When Cu2HgTiSe4 (I-42m) is calculated with PBEsol, the cell volume per atom is 22.7 Å3/atom.

We ran MACE-MPA-0 (machine-learned potential) on Sc3PtIn2 (P4/mmm) and found that its lowest zone-center optical phonon frequency (negative if imaginary) is 59.71 cm⁻¹.

When MgHfNi2 (Immm) is calculated with HISS, the computed Eg is 0.00 eV.

We ran revTPSS on tantalum monoboride (Cmcm) and found that its DOS near EF (about ±0.2 eV) is 0.212 states/eV per atom and its ⟨vF⟩ is 6.572 10⁵ m/s.

We ran r2SCAN on RbMgInBr6 (P312) and found that its computed Eg (direct) is 3.399 eV.

We ran r2SCAN on Ga2AlN2As (Imm2) and found that its volumetric mass density is 5.233 g/cc, its nearest-neighbor distance averaged over all atoms is 2.006 Å, its lattice parameter a is 3.439 Å, its b-axis length is 10.27 Å, its lattice constant c is 4.843 Å and its mean bond length between the N site and its 4 nearest neighbours is 1.990 Å.

When LaAu5 (P6/mmm) is calculated with LDA, the formation energy from the elements is -0.46 eV per atom.

We ran r2SCAN-L on hexagonal Mn3Ge (+2.4% (0001) biaxial strain) and found that its DOS near EF (about ±0.2 eV) is 0.686 states/eV per atom, its spin polarisation near the Fermi level is -6.04 % and its largest single-site spin moment (m_max) is 3.315 μB. In the lab, unstrained Mn3Ge (hexagonal, breathing kagome, P63/mmc) shows an ordered moment of 2.2 μB (for Mn, 10 K, polarized neutron diffraction).

We ran LDA on ordered Hf0.5Zr0.5O2 (I4_1/a) and found that its formation energy from the elements is -3.91 eV per atom.

When Ag2HgBr2I2 (P1) (-0.75% biaxial strain in the (010) plane) is calculated with r2SCAN, the lattice parameter a is 6.011 Å, the b-axis length is 6.430 Å, the lattice constant c is 7.595 Å, the volumetric mass density is 5.631 g/cc, the nearest-neighbor distance averaged over all atoms is 2.723 Å and the minimum first-shell distance around Ag is 2.694 Å.

We ran SCAN on ScPt2Ni (P4/mmm) and found that its magnetic moment is 0.16 Bohr magnetons per atom.

We ran MGGAC on corundum vanadium trioxide and found that its DOS near EF (about ±0.2 eV) is 0.453 states/eV per atom, its spin polarisation near the Fermi level is 99.56 % and its largest single-site spin moment (m_max) is 1.892 μB. When it is measured, the ordered moment is 1.2 μB (for V).

We ran HSE06 on Ca3Se2Te (P-3m1) and found that its Debye temperature from elastic constants is 303.2 K.

We ran PBEsol on Ti2NbB2 (P4/mbm) and found that its ρ(300 K) is 26.1 μΩ·cm.

We ran r2SCAN on YVB4 (P6/mmm) and found that its cell volume per atom is 9.7 Å3/atom.

When MgBeGe2As4 (I-4) is calculated with SCAN0, the computed Eg is 1.99 eV.

When NbAsS (Immm) (+3% [001] uniaxial strain, lateral dimensions fixed) is calculated with HSE06, the computed Eg is 0.00 eV.

We ran HISS+SOC on ordered Na0.5Li0.5SnI3 (R3) and found that its elastic constant C33 is 12.57 GPa, its elastic constant C44 is 5.05 GPa, its polycrystalline Poisson's ratio ν (Hill average) is 0.289, its longitudinal sound velocity vl (polycrystalline) is 1.785 km s⁻¹, its polycrystalline transverse sound velocity is 0.973 km s⁻¹ and its Debye temperature from elastic constants is 94.56 K.

When SrCO3 (R3m) (+1.5% uniaxial strain along [0001], other dimensions held) is calculated with LDA, the E(ε) − E(0) is 0.207 meV/atom and the axial stress under uniaxial loading (tensile positive) is 0.808 GPa.

When SrOsRuO6 (P312) is calculated with HSE06, the cell volume per atom is 13.7 Å3/atom.

We ran HSE06 on La3Au2Zn (P4/mmm) and found that its cell volume per atom is 27.0 Å3/atom.

When ordered Cd0.75Zn0.25Se0.25Te0.75 (Pmm2) is calculated with OFR2, the cell volume per atom is 31.0 Å3/atom.

We ran PET-OMat-S+D3(BJ) (machine-learned potential) on SbSeCl (P6_3mc) and found that its cell volume per atom is 27.9 Å3/atom.

We ran PBEsol+SOC on NaLuRuH6 (F-43m) (+2.25% [110]/[001] shear strain) and found that its computed Eg (direct) is 2.519 eV.